Simulation summary

According to HSE06, zirconium(IV) oxide in Pca21 has a theoretical smallest direct gap of 5.652 eV. When ZrO2 (monoclinic, P21/c) is measured, the smallest direct gap is 5.3 eV (electron energy loss spectroscopy). According to HSE06, ordered Mg2Ge0.5Si0.5O4 in P3m1 (lattice fixed to that of Mg4SnSiO8) has a theoretical smallest direct gap of 5.503 eV. According to TASK, Pb4SnS4Se in R3m has a theoretical smallest direct gap of 1.099 eV. At the PBEsol level, ordered ZnSe0.25Te0.75 in I-42m shows a theoretical smallest direct gap of 1.139 eV. According to HSE06, Tl3TeCl in C2/m has a theoretical smallest direct gap of 1.237 eV. At the r2SCAN0 level, LiZrPdGa in F-43m shows a theoretical smallest direct gap of 2.474 eV. At the GW (G₀W₀@HSE06) level, HfSnS4 in P3m1 (biaxially strained by -1.5% in the (0001) plane) shows a theoretical smallest direct gap of 2.844 eV. At the HSE06 level, CdSiPBi in I212121 (+1.2% uniaxial strain parallel to [010]) shows a theoretical smallest direct gap of 0.297 eV, an energy relative to the unstrained cell of 0.663 meV/atom and a uniaxial stress, positive in tension of 0.687 GPa. At the HSE06 level, wurtzite gallium monophosphide in P63mc (biaxially strained by -0.75% in the (11-20) plane) shows a theoretical smallest direct gap of 2.139 eV. Measurements on GaP (P63mc) find a band gap of 2.19 eV (nanostructure, film, 10 K, photoluminescence excitation). According to EV93, alpha-lanthanum disulphide has a theoretical smallest direct gap of 1.522 eV. At the HSEsol level, SiGe5 in Imm2 shows a theoretical smallest direct gap of 1.434 eV. According to rSCAN, Al2Se2Te in I41md (-3% uniaxial strain parallel to [100]) has a theoretical smallest direct gap of 2.904 eV.